At the optB86b-vdW level, the Co-Cu compound Co<sub>3</sub>Cu<sub>4</sub> (space group R3m) shows a DOS within ~0.4 eV of E<sub>F</sub> of 0.750 states/eV per atom, a spin polarization P close to the Fermi level of -52.39 % and a largest local spin magnetic moment μ<sub>spin</sub> of 1.568 μ_B.
At the HSE12s+SOC level, the (110) surface of Li2MgIn (space group Fm-3m) (7.0 Å film) (remark: doubtful: it includes the strain energy of another functional's geometry) shows an E<sub>surf</sub> of 0.7 J/m^2.
According to PBEsol, UFe4Sn2 (space group #136) (remark: doubtful) has a net magnetization of 0.8 μB/atom.
According to PBEsol, a (110)-oriented surface of Co-Cu-In-Bi compound CoCuInBi (space group Pmc2<sub>1</sub>) (6.4 Å film) has a DOS within ~0.2 eV of E<sub>F</sub> of 0.819 states/eV per atom, a spin polarization P close to the Fermi level of -45.99 % and a largest local spin magnetic moment μ<sub>spin</sub> of 1.162 μ_B.
At the r2SCAN level, Y<sub>5</sub>P<sub>4</sub>Sb (space group R-3m) shows an atomic volume of 24 Å3/atom.
According to LDA, barium platinum germanide (BaPtGe<sub>3</sub>) (space group Fmm2) has a DOS within ~0.4 eV of E<sub>F</sub> of 0.331 states/eV per atom.
According to PBEsol, the La<sub>3</sub>Fe<sub>2</sub>B<sub>2</sub>N<sub>3</sub> (100) surface (space group I4/mmm) (3.6 Å film) has a DOS within ~0.2 eV of E<sub>F</sub> of 0.550 states/eV per atom, a spin polarization P close to the Fermi level of -16.55 % and a largest local spin magnetic moment μ<sub>spin</sub> of 1.907 μ_B.
According to r2SCAN, barium strontium tin oxide (Ba<sub>3</sub>Sr<sub>3</sub>Sn<sub>2</sub>O<sub>2</sub>) (space group R-3m) has a modulus of rigidity (Hill average) of 33.19 GPa, a Young's modulus (Voigt–Reuss–Hill average) of 79.66 GPa, a second-order elastic constant C<sub>11</sub> of 89.06 GPa, a second-order elastic constant C<sub>12</sub> of 21.58 GPa, a second-order elastic constant C<sub>13</sub> of 21.46 GPa and a second-order elastic constant C<sub>33</sub> of 91.12 GPa.
At the BEEF-vdW level, the Y-Ir-Ga compound Y<sub>5</sub>Ir<sub>2</sub>Ga (space group Fmmm) shows a DOS within ~0.4 eV of E<sub>F</sub> of 0.956 states/eV per atom.
At the r2SCAN+SOC level, Au substituting for Nb (site 2 of 2) in NbIr (space group Pmma) (1 in 12) shows a DOS within ~0.4 eV of E<sub>F</sub> of 0.744 states/eV per atom.
At the rVV10 level, a sheet of OsOCl2 (space group Immm) (3 layers) (remark: doubtful) shows a work function Φ of 5.2 eV.
According to PBEsol, the Au<sub>2</sub>GeBi<sub>2</sub> (010) surface (space group P-1) (12.0 Å film) has an E<sub>surf</sub> of 0.6 J/m^2.
At the r2SCAN level, the Mg-Zn-In-Ga compound Mg<sub>12</sub>Zn<sub>2</sub>In<sub>3</sub>Ga (space group P-6) shows a DOS within ~0.4 eV of E<sub>F</sub> of 0.361 states/eV per atom and an E<sub>mix</sub> (ref. Mg<sub>6</sub>ZnGa<sub>2</sub> and Mg<sub>6</sub>ZnIn<sub>2</sub>, both P-62m) of 0.657 meV atom⁻¹.
At the HSE12s level, a (010)-oriented surface of zirconium cobalt sulfide (Zr<sub>2</sub>CoS<sub>4</sub>) (space group Cm) (8.9 Å film) shows a calculated bandgap of 0.0 eV.
According to rev-vdW-DF2, a (11-20)-oriented surface of tungsten molybdenum aluminum nitride (WMo<sub>2</sub>AlN<sub>4</sub>) (space group P3m1) (5.9 Å film) has an electron affinity of 4.1 eV.
At the r2SCAN level, a (11-20)-oriented surface of Ru-Co-Ni-Al compound RuCo<sub>2</sub>Ni<sub>2</sub>Al<sub>5</sub> (space group Cm) (6.1 Å film) shows a net magnetization of 0.2 μB/atom.
At the TM level, a (100)-oriented surface of ruthenium nitride (RuN<sub>2</sub>) (space group Pnnm) (4.1 Å film) (remark: doubtful: it includes the strain energy of another functional's geometry) shows an E<sub>surf</sub> of 2.6 J/m^2.
According to MACE-MPA-0 (machine-learned potential), Cs2CdPb (space group Cmcm) (remark: doubtful: it relaxed to a cell whose proportions differ from the given one's by over 8%) has a modulus of rigidity (Hill average) of 4.99 GPa, a Young's modulus (Voigt–Reuss–Hill average) of 12.92 GPa and a VRH Poisson's ratio of 0.293.
According to r2SCAN, a neutral missing Te atom (site 3 of 3) in AuPd3Te8 (space group C2/m) (36-atom cell, chemical potentials of the pure elements) has a defect formation energy of 1.0 eV.
At the PBEsol level, the Mg<sub>2</sub>ZnS<sub>2</sub>Se (100) surface (space group Cmc2<sub>1</sub>) (6.0 Å film) shows a VBM depth below vacuum of 5.7 eV.
At the r2SCAN level, a neutral missing cesium atom in cesium zinc fluoride (Cs<sub>2</sub>ZnF<sub>5</sub>) (space group P4/mmm) (32-atom cell) (remark: doubtful: the average over energy may be far from the value at the Fermi level itself, and can even change the other way) shows a DOS within ~0.4 eV of E<sub>F</sub> of 0.572 states/eV per atom.
According to HSE06, Sb substituting for Si in YSi2 (space group P6/mmm) (1 in 24) (remark: doubtful: it includes the strain energy of another functional's geometry) has a ΔE<sub>sub</sub> of 1.1 eV.
At the HSE06 level, the (100) surface of NiNbO4 (space group C2/m) (11.4 Å film) shows a DOS within ~0.2 eV of E<sub>F</sub> of 0.081 states/eV per atom, a spin polarization P close to the Fermi level of 99.36 % and a largest local spin magnetic moment μ<sub>spin</sub> of 1.468 μ_B.
According to HSEsol, a sulfur-on-bromine substitution in YHBrI (space group P6<sub>3</sub>mc) (1 in 8) (remark: doubtful: the run may have ended in a false, metastable or unconverged electronic or spin state) has a calculated widest band gap in the vicinity of the Fermi level of 3.663 eV, a calculated energy gap between occupied and unoccupied states of 0.000 eV, a total magnetization of the cell of 0.500 μ_B and a largest local spin magnetic moment μ<sub>spin</sub> of 0.094 μ_B.
At the HSE06 level, Hg<sub>7</sub>Se<sub>2</sub>Te<sub>5</sub> (space group P1) shows a calculated energy gap between occupied and unoccupied states of 0.015 eV.
At the BEEF-vdW level, palladium aluminum antimonide (Pd<sub>8</sub>Al<sub>2</sub>Sb) (space group C2/m) shows a DOS within ~0.4 eV of E<sub>F</sub> of 0.403 states/eV per atom.
At the HSE06 level, a (11-20)-oriented surface of Ba-Ga compound BaGa<sub>5</sub> (space group P6/mmm) (9.1 Å film) (remark: doubtful) shows a DOS within ~0.2 eV of E<sub>F</sub> of 0.368 states/eV per atom.
According to optB86b-vdW, a phosphorus-on-germanium substitution (site 1 of 11) in tin germanide (SnGe<sub>11</sub>) (space group Pm) (1 in 44) (remark: doubtful: it includes the strain energy of another functional's geometry) has a ΔE<sub>sub</sub> of 0.3 eV.
According to MACE-MPA-0 (machine-learned potential), a (110)-oriented surface of Zr-Co-Ni-Sn compound ZrCoNiSn (space group F-43m) (11.0 Å film) has an E<sub>surf</sub> of 1.4 J/m^2.
According to r2SCAN, yttrium tin carbide (Y<sub>3</sub>SnC) (space group R-3m) has a unit-cell parameter a of 6.911 Å and a cell parameter along the c axis of 8.462 Å.
At the SevenNet-0 (machine-learned potential) level, In5PAs4 (space group Imm2) (remark: without LO-TO splitting) shows an ω<sub>max</sub>(Γ) of 288 cm⁻¹.
At the HSE06 level, barium vanadium oxide (Ba<sub>2</sub>V<sub>2</sub>O<sub>7</sub>) (space group C2/m) shows a calculated bandgap of 5.0 eV. Experiment gives Ba2V2O7 (P-1) a band gap of 3.09 eV (powder, UV-visible absorption edge).